First-principles data

Q: What does HSE03 give for rhombohedral ZrNb3C3 (R3m, No. 160) (at p = 1.5 GPa)?
A: The theoretical band gap is 0.00 eV.

Task: estimate the r²SCAN+D3(BJ)-ATM result for BaZnBO3F (P-6).
Answer: volume per atom 13.5 A^3/atom
In the lab, it shows a volume of 13.59 Å³/atom (diffraction).

Q: What does PBEsol give for trigonal TiPtTe4 (P-3m1, No. 164)?
A: The near-Fermi-level density of states (DOS, window half-width ≈ 0.2 eV) is 0.437 states/eV per atom.

Q: What does optB88-vdW give for rhombohedral LaNi2Sn (R-3m, No. 166)?
A: The near-Fermi-level density of states (DOS, window half-width ≈ 0.2 eV) is 0.814 states/eV per atom and the average Fermi velocity is 3.712 10⁵ m/s.